{"formula": "defect chalcopyrite mercury thiogallate", "xc": "r²SCAN", "volume [Å³/atom]": 23, "experimental value": "volume 22.21 Å³/atom (diffraction)"}
{"formula": "Sc₈As₄S₃", "sg": "C2/m", "xc": "r²SCAN", "net magnetic moment [μB/atom]": 0.0}
{"formula": "Sc₃Ga₅O₁₂ (scandium gallium oxide)", "sg": "Ia-3d", "xc": "r²SCAN", "bulk modulus [GPa]": 181}
{"formula": "Li₂SrZn₂Si₂ (lithium strontium zinc silicide)", "sg": "R-3m", "xc": "r2SCAN, for the best-conducting or the mean polarisation", "energy of the lowest plasmon for the best-conducting or the mean polarisation [eV]": 0.82}
{"formula": "Ti₃Zn₂Ga intermetallic", "sg": "Cmmm", "xc": "r2SCAN, for the best-conducting or the mean polarisation", "remark": "above a zero of ε1 at 0.85 eV that is too damped to count", "energy of the lowest plasmon for the best-conducting or the mean polarisation [eV]": 15.44}
{"formula": "CuGaTeS", "sg": "Cc", "xc": "AMSET without the carriers' screening of phonons (r2SCAN's bands fitted to HSE06's, with spin-orbit coupling)", "share of polar phonons in the pure crystal's scattering of holes at 600 K [%]": 94, "ratio of the best axis's peak power factor with holes at 600 K by AMSET to the worst axis's at that doping": 1.4, "peak power factor with holes at 600 K by AMSET along the best axis [μW/(cm K²)]": 24.4, "conductivity with 10¹⁹ holes per cm³ at 600 K by AMSET [S/cm]": 50, "mobility with 10¹⁹ holes per cm³ at 600 K by AMSET [cm²/(V s)]": 31}
{"formula": "V4CrOs", "sg": "Cmmm", "xc": "r²SCAN", "plasma energy in r2SCAN [eV]": 5.52, "resistivity at 300 K of a square wire 8 nm wide in r2SCAN [μΩ cm]": 14.9, "phonon-limited resistivity at 77 K by Ziman's formula in r2SCAN [μΩ cm]": 0.52, "Drude lifetime of the electrons at 300 K in r2SCAN [fs]": 24.4, "rise of the phonon-limited resistivity with temperature at 300 K [% per K]": 0.411, "ratio of the highest to the lowest resistivity by direction in r2SCAN": 1.39}
{"formula": "Zr₂InC MAX phase", "xc": "r²SCAN", "formation energy [eV/atom]": -0.8}